CeB2C (R-3m): theory against experiment

### Volume
| source | value | notes |
|---|---|---|
| r2SCAN | 11.91 Å³/atom | calculated |
| PBE | 11.86 Å³/atom | calculated |
| r2SCAN+rVV10 | 11.82 Å³/atom | calculated |
| lab | 11.85 Å³/atom | diffraction |